Computed values

compound, space group, system, functional, remark, result, observed
ecandrewsite (ZnTiO3), -, -, PET-OMAD-S (machine-learned potential), -, volume 10.2 Å³ per atom, -
C1 Ge1 Si2, "P63mc, No. 186", (0001)-plane biaxial strain: +1.5%, DFT (PBE), -, strain normal to the (0001) plane -0.587 %, -
MgZnO2 (magnesium zinc oxide), "P3m1, No. 156", -, MACE-MPA-0 (machine-learned potential), -, formation energy -2.17 eV per atom, -
ScNbSe4 (scandium niobium selenide), "P-6m2, No. 187", (0001)-plane biaxial strain: -1.2%, PBE+D3(BJ), doubtful, energy relative to the unstrained cell 2.709 meV/atom, -
Pr-Au-Pb compound PrAuPb, "P63/mmc, No. 194", constrained to the PrAuSn lattice, DFT (PBE), -, magnetic moment 0.73 μB per atom, -
O8 Si3 Ti1, "P3m1, No. 156", (10-10)-plane biaxial strain: +3%, optB88-vdW, doubtful, electron effective mass 5.21 electron masses, -
wurtzite ZnS, P63mc, -, PET-OMAD-S (machine-learned potential), -, elastic constant C44 29.49 GPa; Poisson's ratio (Hill average) 0.299; longitudinal speed of sound in a polycrystal 5.387 km/s; transverse speed of sound in a polycrystal 2.885 km/s; elastic Debye temperature 358.1 K, "C44 28.6 GPa, Poisson's ratio 0.31 (single crystal); ZnS (sphalerite, F-43m): longitudinal speed of sound 5.31 km/s (mean value for mineral), transverse speed of sound 2.56 km/s, Debye temperature 341 K (0 K)"
SnO2 (tin oxide), "P42/nmc, No. 137", -, GW (G0W0 from LDA), -, computed smallest direct gap 2.134 eV, SnO2 (P42/mnm): band gap 3.6 eV (n-type)
Al1 B1 N2, "P3m1, No. 156", -, DFT (PBEsol), -, volume 8.2 Å³ per atom, -
Ta4VN5, P-6m2, -, PET-OMat-S (machine-learned potential), -, volume 10.5 Å³ per atom, -
RbNaO, P4/nmm, -, revPBE+D3(BJ), -, volume 22.6 Å³ per atom, -
Sr-Cu-Ga compound SrCu2Ga, "R-3m, No. 166", "uniaxially strained by +1% along [0001], zero transverse strain", PET-MAD-S 1.6 (machine-learned potential), -, "energy relative to the unstrained cell 0.432 meV/atom; uniaxial stress, positive in tension 0.600 GPa", -
Ge1 Si1 Sn1, "Cm, No. 8", -, SevenNet-l3i5 (machine-learned potential), -, volume 25.9 Å³ per atom, -
ZrCrN2, P4/mmm, +1.5% biaxial strain in the (001) plane, DFT (PBE), -, magnetic moment 0.75 μB per atom, -
C3 Hf1 Si2, "P3m1, No. 156", -, DFT-LDA, -, volume 11.8 Å³ per atom, -
GaBP2, P3m1, -, DFT-LDA, doubtful: the gap is so narrow that the bands may be inverted, hole mass (harmonic mean over directions) 0.322 m_e, -
Y2TiCrO7, Cmc21, -, PBE+U, -, formation energy -3.30 eV per atom, -
Sn2S3Se, P3m1, +0.5% biaxial strain in the (0001) plane, PBE+D3(BJ), -, electron effective mass 0.35 electron masses, -
PbCd3Se4 (lead cadmium selenide), "Cm, No. 8", -, TPSS, doubtful: it includes the strain energy of another functional's geometry, formation energy -0.50 eV per atom, -
YLu2ScO6 (yttrium lutetium scandium oxide), "R3, No. 146", -, LAK, -, hole mass (harmonic mean over directions) 1.261 m_e, -
Ga5AlP6 (gallium aluminum phosphide), "C222, No. 21", -, r2SCAN meta-GGA, -, lattice constant a 5.457 Å; lattice constant b 16.37 Å; lattice constant c 5.457 Å; density 3.826 g/cm³; mean distance to the nearest neighbour 2.362 Å; shortest distance from Ga to its first shell of neighbours 2.361 Å, -
NaCuSe (sodium copper selenide), "P4/nmm, No. 129", -, DFT-LDA, -, shear modulus (Hill average) 24.36 GPa; Young's modulus (Hill average) 63.19 GPa; elastic constant C11 104.9 GPa; elastic constant C12 19.24 GPa; elastic constant C13 35.47 GPa; elastic constant C33 78.30 GPa, -
Hg1 Mg3 S3 Se1, "P3m1, No. 156", -, DFT (PBE), without LO-TO splitting, highest zone-center phonon 358 cm⁻¹, -
Pb2ZrHfO6, R3m, -, DFT (PBE), -, density 8.734 g/cm³; mean distance to the nearest neighbour 2.126 Å; lattice constant a 5.906 Å; lattice constant c 14.73 Å, -